First-principles data

rhombohedral lithium metathioborate [R3m], at 4 GPa by PW91 → electron effective mass 0.45 m₀
GaBN2 [P-4m2] by GGA-PBEsol → electron effective mass 0.46 m₀
cubic SrTiO3 [Pm-3m], +1.5% biaxial strain in the (001) plane, other dimensions held by r2SCAN meta-GGA → electron effective mass 0.63 m₀ [measured: SrTiO3 (Pm-3m): electron mass = 1.8 mₑ (roughly, a density-of-states mass, at light doping, below 9 K, from the electronic specific heat, on Nb-doped single crystals)]
tetragonal strontium zinc nitride (Sr<sub>2</sub>ZnN<sub>2</sub>) [I4/mmm], (100)-plane biaxial strain: +2%, cell clamped out of plane by DFT-LDA → electron effective mass 0.31 m₀
BaSr2Ti3O9 [P-3m1], +2% biaxial strain in the (0001) plane by GGA-PBE → electron effective mass 0.59 m₀
orthorhombic iodine(III) fluoride [Cmc2<sub>1</sub>] by WC → electron effective mass 3.06 m₀
α-quartz-type carbon dioxide, at 10 GPa by GLLB-SC → electron effective mass 1.22 m₀
rhombohedral Sn<sub>4</sub>S<sub>5</sub>Se<sub>3</sub> [R3m] by GGA-PBE → electron effective mass 0.33 m₀
rhombohedral magnesium cadmium zinc sulfide (MgCd<sub>2</sub>Zn<sub>2</sub>S<sub>5</sub>) [R3m], at 6 GPa by rVV10+U → electron effective mass 0.18 m₀
tetragonal lanthanum scandium aluminum oxide (La<sub>2</sub>ScAlO<sub>6</sub>) [P4/mmm] by GGA-PBEsol → electron effective mass 0.57 m₀
anhydrous sodium sulfate-III by optB88-vdW → electron effective mass 0.53 m₀
Cs4HfSnI12 [R-3m] by GGA-PBE → electron effective mass 0.44 m₀
monoclinic barium lanthanum niobium oxide (Ba<sub>2</sub>LaNbO<sub>6</sub>) [C2/m], (100) plane strained biaxially by -3% by PW91 (remark: doubtful) → electron effective mass 0.75 m₀
monoclinic yttrium orthoniobate [P2<sub>1</sub>], (001) plane strained biaxially by -2% by r2SCAN meta-GGA → electron effective mass 1.75 m₀
CaZnO2 [I41/amd] by optB88-vdW → electron effective mass 0.33 m₀
Li8PbO6 [R-3], at 2.5 GPa by r2SCAN meta-GGA → electron effective mass 0.79 m₀
trigonal calcium bismuth selenide (Ca<sub>2</sub>Bi<sub>2</sub>Se<sub>5</sub>) [P-3m1] by LDA (VWN) → electron effective mass 0.18 m₀
Ga4AsP3 [P-43m], -2.4% uniaxial strain along [110] by GGA-PBE → electron effective mass 0.12 m₀
monoclinic tantalum vanadium oxide (TaVO<sub>5</sub>) [Pm], at 3 GPa by GGA-PBE (remark: doubtful) → electron effective mass 1.37 m₀
rhombohedral strontium scandium zirconium oxide (SrSc<sub>2</sub>ZrO<sub>6</sub>) [R32] by r2SCAN meta-GGA → electron effective mass 0.76 m₀
cubic potassium tetrahydroborate [F-43m], uniaxially strained by -2% along [110] by WC (remark: doubtful) → electron effective mass 0.65 m₀
aluminium nitride, +1.2% shear, axes [0001] and [11-20] by PW91 → electron effective mass 0.30 m₀
tetragonal Sc<sub>2</sub>O<sub>2</sub>Se [I4/mmm], at 5 GPa by GGA-PBE → electron effective mass 3.31 m₀
NaCl-type sodium bromide, at 3 GPa by GGA-PBE → electron effective mass 0.30 m₀
TiO2 [P3221], +2.4% biaxial strain in the (0001) plane by GGA-PBEsol → electron effective mass 1.14 m₀ [measured: unstrained TiO2 (anatase, I41/amd): electron mass = 1 m_e (smallest effective mass, slightly oxygen-deficient)]
Mo2SeS3, sheet, +2.4% uniaxial strain along a shortest lattice vector, other dimensions held by GGA-PBE → electron effective mass 0.45 m₀
trigonal calcium cadmium arsenide (CaCd<sub>2</sub>As<sub>2</sub>) [P-3m1], (0001) plane strained biaxially by -0.5% by GGA-PBE (remark: doubtful: the gap is so narrow that the bands may be inverted) → electron effective mass 0.03 m₀
In2GaAlO6 [P-6m2] by GGA-PBEsol → electron effective mass 0.23 m₀
Cs2KScI6 [Fm-3m, cubic] by GGA-PBE (remark: doubtful) → electron effective mass 2.09 m₀
Na2SbNbO6 [R-3] by vdW-DF-C09 → electron effective mass 0.48 m₀
rhombohedral cadmium metagermanate [R-3c], (0001)-plane biaxial strain: +2%, cell clamped out of plane by GGA-PBEsol → electron effective mass 0.15 m₀
tetragonal strontium hafnium tin oxide (Sr<sub>2</sub>HfSnO<sub>6</sub>) [I4/m] by r2SCAN meta-GGA → electron effective mass 0.39 m₀